Calculated properties

Within rVV10, C6H12N2O8 in P-1 (at 4 GPa) (remark: doubtful) is found to have a directional harmonic mean hole mass ⟨1/mh*⟩⁻¹ of 4.103 m0. the Pt-Pd-Ni compound Pt2PdNi3 in P2/m was studied in MACE-MPA-0 (machine-learned potential), where its bulk modulus equals 208 GPa. the Pt-Al-Sn compound Pt9AlSn2 in P4/mmm was studied in N12, where its DOS within ~0.4 eV of EF equals 0.427 states/eV per atom. Within MACE-MPA-0 (machine-learned potential), Mg2SrSb2O8 in R-3 (remark: without LO-TO splitting) is found to have a highest phonon wavenumber at q = 0 (without LO–TO splitting) of 748 cm⁻¹. Within r2SCAN meta-GGA, inverse perovskite InLa3N (+3% biaxial strain in the (001) plane) is found to have an atomic volume of 28.3 Å^3/atom. Experiment gives unstrained InLa3N (Pm-3m) a volume of 26.96 Å³/atom (diffraction). Within EAM (force field), Mo6Co7 in R-3m (+1.6% uniaxial strain along [0001]) is found to have a strain energy Es of 2.128 meV atom⁻¹ and a uniaxial stress (tension positive) of 3.092 GPa. Al3CoNi in P3m1 was studied in HSE06 hybrid DFT, where its elastic stiffness coefficient c33 equals 297.3 GPa, its elastic stiffness coefficient c44 equals 89.48 GPa, its Hill-averaged Poisson ratio equals 0.255, its polycrystalline longitudinal sound velocity equals 7.319 km s⁻¹, its shear sound speed (polycrystalline) equals 4.196 km s⁻¹ and its Debye temperature ΘD from the average sound velocity equals 585.2 K. PtAg7 in Fm-3m was studied in MACE-MPA-0 (machine-learned potential) (remark: without LO-TO splitting), where its highest phonon wavenumber at q = 0 (without LO–TO splitting) equals 161 cm⁻¹. BaNiCl6 in R-3m (at 2 GPa) was studied in HSE06 hybrid DFT, where its onset of the high-absorption region (α ≥ 10/μm) equals 1.581 eV, its spectral reflectance at 589 nm equals 37.20 %, its RI at 589 nm equals 3.268, its extinction coefficient at 589 nm equals 1.612, its RI at 193 nm equals 1.384 and its extinction coefficient at 193 nm equals 0.053. Within DFT (PBEsol), B2 AlNi in Pm-3m is found to have an atomic volume of 11.7 Å^3/atom. Experiment gives AlNi (Pm-3m) a volume of 11.96 Å³/atom (diffraction). the potassium barium mercury antimonide KBaHgSb in P-43m was studied in DFT-LDA (remark: doubtful: it includes the strain energy of another functional's geometry), where its energy relative to the F-43m ordering equals 19.08 meV atom⁻¹. Within DFT (PBEsol), the potassium nickel hydride K2NiH4 in I4/mmm is found to have an atomic volume of 16.8 Å^3/atom. the Mo-Al compound Mo3Al4 in I4/mmm (on the lattice of Fe3Al4) was studied in r²SCAN+rVV10, where its DOS within ~0.2 eV of EF equals 0.595 states/eV per atom. Al3VO7 in R3m (on the lattice of Ga3VO7) was studied in r2SCAN meta-GGA (remark: doubtful), where its effective mass of electrons equals 5.45 m0. In2C3N6 in C2/m was studied in HSE12s, where its theoretical energy band gap equals 2.26 eV. Within PET-OMAD-S+D3(BJ) (machine-learned potential), Rb2CaSnTe4 in I-42m is found to have a GH of 12.78 GPa, a Young's modulus (Voigt–Reuss–Hill average) of 32.71 GPa, an elastic stiffness coefficient c11 of 46.60 GPa, an elastic stiffness coefficient c12 of 14.68 GPa, an elastic stiffness coefficient c13 of 12.30 GPa and an elastic stiffness coefficient c33 of 51.25 GPa. Within SevenNet-l3i5 (machine-learned potential), the scandium indium aluminum nitride ScInAlN3 in P3m1 (-1.2% uniaxial strain along [0001]) is found to have a strain energy Es of 0.722 meV atom⁻¹ and a uniaxial stress (tension positive) of -1.390 GPa. Within optB88-vdW, the gold indium antimonide Au2InSb in P4/mmm is found to have a theoretical energy band gap of 0.00 eV. Within DFT (PBEsol), the europium nickel antimonide EuNi4Sb2 in R-3m is found to have a DOS within ~0.2 eV of EF of 1.091 states/eV per atom, a spin polarization around the Fermi energy of 47.13 % and a largest single-site spin moment (m_max) of 6.771 Bohr magnetons. the cesium uranium iodide Cs2UI6 in Fm-3m was studied in MS-B86bl (remark: doubtful), where its DOS within ~0.2 eV of EF equals 1.356 states/eV per atom and its spin polarization around the Fermi energy equals 100 %. the iron nickel boride FeNi2B in Pnma (+1.5% biaxial strain in the (001) plane, other dimensions held) was studied in TM, where its net magnetic moment μ equals 0.73 μ_B/atom. Within GAM, ZnHg4Se4Te in Imm2 is found to have an atomic volume of 32.5 Å^3/atom. the scandium sulfide Sc3S4 in C2/m (-2.25% biaxial strain in the (010) plane) was studied in r2SCAN meta-GGA, where its atomic volume equals 19.5 Å^3/atom. Within OFR2, Ga3Al2P4Sb in Imm2 (+3% biaxial strain in the (001) plane) is found to have a theoretical smallest direct gap of 0.846 eV. Within DFT (PBEsol), the Fe-Pd-Ni compound FePd3Ni4 in I4/mmm is found to have an atomic volume of 12.2 Å^3/atom. the Zr-V compound ZrV5 in Cmmm was studied in MACE-MPA-0 (machine-learned potential), where its lowest optical phonon frequency at Γ (imaginary shown as negative) equals 88.54 cm⁻¹. the Nb-Cu compound Nb2Cu3 in I4/mmm was studied in revTPSS, where its theoretical energy band gap equals 0.00 eV. the Ca-Tl-Bi compound CaTl2Bi2 in I4/mmm was studied in PET-MAD-S 1.6 (machine-learned potential) (remark: without LO-TO splitting), where its highest phonon wavenumber at q = 0 (without LO–TO splitting) equals 116 cm⁻¹. ZnAl2C in R-3m was studied in DFT-LDA (remark: doubtful: it includes the strain energy of another functional's geometry), where its E_form equals 0.12 eV/atom. Within HSE06 hybrid DFT, BaSrSn2Cl12 in R-3m is found to have a theoretical smallest direct gap of 3.745 eV. the tantalum titanium silicide TaTiSi in P4/nmm was studied in DFT-LDA, where its E_form equals -0.54 eV/atom. BrI in Cmcm (-1% biaxial strain in the (001) plane) was studied in r²SCAN+D3(BJ), where its effective mass of electrons equals 0.70 m0.